We ran r2SCANh on CaFe2O4-type strontium indate and found that its atomic volume is 13.2 Å3/atom. Experimentally, it has a volume of 13.10 Å³/atom (diffraction).

When K3Mo10O30 (C2/m) is calculated with r2SCAN, the atomic volume is 14.2 Å3/atom. When it is measured, the volume is 14.08 Å³/atom (diffraction).

We ran PBE+D3 on orthorhombic EuGa2Se4 (Fddd, #70) and found that its atomic volume is 25.5 Å3/atom. In experiments on it, the volume is 26.18 Å³/atom (diffraction).

When monazite lanthanum phosphate is calculated with B3LYP, the atomic volume is 13.2 Å3/atom. In experiments on it, the volume is 12.66 Å³/atom (diffraction).

We ran HSE06+D3 on tetragonal Ba3Zr2S7 (P42/mnm, #136) and found that its atomic volume is 25.6 Å3/atom. Experimentally, it has a volume of 26.32 Å³/atom (153 K, diffraction).

When Heusler Pd2ZrAl is calculated with HSE06, the atomic volume is 16.6 Å3/atom.

We ran r2SCAN+rVV10 on Ti5Ge3 (P63/mcm) and found that its atomic volume is 15.9 Å3/atom. In the lab, it shows a volume of 16.06 Å³/atom (diffraction).

When C14 TiCr2 (P63/mmc) is calculated with PBEsol, at 300 K with vibrations, on the crystal relaxed again in that, the atomic volume is 13.1 Å3/atom. When TiCr2 (P63/mmc) is measured, the volume is 14.05 Å³/atom (diffraction).

We ran RPBE on V2CAs MAX phase and found that its atomic volume is 12.2 Å3/atom.

When trigonal SrCd2Sb2 (P-3m1, #164) is calculated with AM05, the atomic volume is 29.9 Å3/atom. As measured, it has a volume of 30.04 Å³/atom (diffraction).

We ran r2SCAN on vacancy-ordered double perovskite Rb2TeBr6 (Fm-3m) and found that its atomic volume is 35.8 Å3/atom.

When cubic cobalt diselenide is calculated with revTPSS, the atomic volume is 16.1 Å3/atom. As measured, it has a volume of 16.76 Å³/atom (diffraction).

We ran r2SCAN on monoclinic Tl3CuNb2Se12 (P21/c, #14) and found that its atomic volume is 27.7 Å3/atom. In the lab, it shows a volume of 26.09 Å³/atom (175 K, diffraction).

We ran HSE06+D3 on hcp ruthenium (P63/mmc, #194) and found that its atomic volume is 12.8 Å3/atom. As measured, it has a volume of 13.55 Å³/atom (diffraction).

When fluorite-type cobalt disilicide (Fm-3m, #225) is calculated with PBEsol, the atomic volume is 12.5 Å3/atom. In the lab, it shows a volume of 12.87 Å³/atom (diffraction).

We ran r2SCANh on hexagonal erbium disilicide and found that its atomic volume is 18.4 Å3/atom.